First-principles data

According to GW (G0W0@PBE), delafossite CuRhO$_2$ ((0001)-plane biaxial strain: +3.6%) has a calculated minimum direct energy gap of 1.775 eV. Experiment gives Mg0.25Zn0.75O (alloy, wurtzite, P63mc) a band gap of 3.8 eV (film, 300 K, optical absorption). At the HSE06@PBE level, MgZn3O4 (Amm2) (-3.6% uniaxial strain along [010]) shows a calculated minimum direct energy gap of 2.945 eV. Experimentally, Al0.5Ga1.5O3 (alloy, monoclinic beta, C2/m) has a band gap of 5.15 eV (film, XPS energy loss onset). At the HSE06@PBE level, Ga3AlO6 (Cm) shows a calculated minimum direct energy gap of 4.295 eV. According to PBE0, aluminium vanadate (AlVO$_4$) (I$\bar{4}$m2, no. 119) ((100)-plane biaxial strain: +1%) has a calculated minimum direct energy gap of 2.493 eV. As measured, unstrained WSe2 (P63/mmc) has a smallest direct gap of 1.62 eV (spectroscopic ellipsometry). According to PBE0, 2H-tungsten diselenide (P6$_3$/mmc, no. 194) (uniaxial strain ε = +2% along [11$\bar{2}$0]) has a calculated minimum direct energy gap of 2.605 eV. Experimentally, unstrained BaTiO3 (tetragonal, P4mm) has a smallest direct gap of 3.13 eV (single crystal, 298 K, from k^2 extrapolation, optical absorption edge). According to HSE06, tetragonal BaTiO3 (P4mm) (+2% biaxial strain in the (001) plane, other dimensions held) has a calculated minimum direct energy gap of 3.563 eV. According to PBE, gallium niobate (GaNbO$_4$) (Cmmm, no. 65) has a calculated minimum direct energy gap of 1.610 eV. According to PBE, Y2ZnO4 (R3m) (-3% biaxial strain in the (11-20) plane) has a calculated minimum direct energy gap of 2.430 eV. According to LAK, Y$_2$TaNbO$_8$ (C2, no. 5) has a calculated minimum direct energy gap of 4.475 eV. According to LDA, AlB$_3$N$_4$ (P$\bar{6}$m2, no. 187) has a calculated minimum direct energy gap of 2.335 eV. According to HSE06@PBE, alpha-quartz-type aluminium phosphate has a calculated minimum direct energy gap of 7.702 eV. According to HSE06@PBE, W$_2$Mo$_2$S$_3$Se$_5$ (P3m1, no. 156) has a calculated minimum direct energy gap of 1.864 eV. At the LDA level, Sc2AlGa3N6 (Cm) shows a calculated minimum direct energy gap of 1.913 eV. At the rev-vdW-DF2 level, ScBi$_2$GaO$_6$ (R$\bar{3}$, no. 148) shows a calculated minimum direct energy gap of 2.737 eV. In experiments on Ga0.5In0.5As (alloy, F-43m), the band gap is 0.72 eV (polycrystal, 300 K, direct, n = 5e16 to 2.5e18 cm-3, photoconductivity). At the r2SCAN level, CuAu-I ordered InGaAs2 (P-4m2) (-0.8% biaxial strain in the (001) plane) shows a calculated minimum direct energy gap of 0.314 eV. At the PBEsol level, Sc$_2$HfO$_5$ (Cmc2$_1$, no. 36) (ε = -3.6% along [100], all other strain components zero) shows a calculated minimum direct energy gap of 4.877 eV.